Calculated properties

Task: estimate the PET-OMAD-S (machine-learned potential) result for CdPb$_4$TeSe$_4$ [I4/m].
Answer: E$_f$ -0.5 eV per atom

Task: estimate the DFT-PBEsol result for ZrCuSn [P63/mmc].
Answer: average DOS within approximately ±0.2 eV of the Fermi level 0.374 states/eV per atom, G$_H$ 67.60 GPa, Hill-averaged Young's modulus 171.9 GPa, ħω_p (directional average) 3.241 eV, Drude ħω_p (ab-plane component) 2.185 eV and c-axis Drude plasma frequency 4.686 eV

Task: estimate the MS2 result for HfGe [Cmcm].
Answer: mean atomic volume 18 Å³/atom

Task: estimate the OFR2 result for Al$_4$CdPdY$_2$ [Amm2].
Answer: average DOS within approximately ±0.2 eV of the Fermi level 0.384 states/eV per atom

Q: What does PET-MAD-S 1.6 (machine-learned potential) give for calcite-type gallium borate?
A: The mean atomic volume is 9 Å³/atom.
In the lab, it shows a volume of 8.53 Å³/atom (100 K, diffraction).

Task: estimate the DFT-PBEsol result for Al$_2$GaBN$_4$ [I$\bar{4}$2m] (pressure: 3 GPa) (remark: without LO-TO splitting).
Answer: highest optical phonon frequency at Γ 825 cm-1

Q: What does DFT-r2SCAN give for In$_2$Sb [C2/m] (remark: without LO-TO splitting)?
A: The highest optical phonon frequency at Γ is 117 cm-1.

Q: What does DFT-r2SCAN give for B$_2$CS [I$\bar{4}$2d] (remark: without LO-TO splitting)?
A: The highest optical phonon frequency at Γ is 1014 cm-1.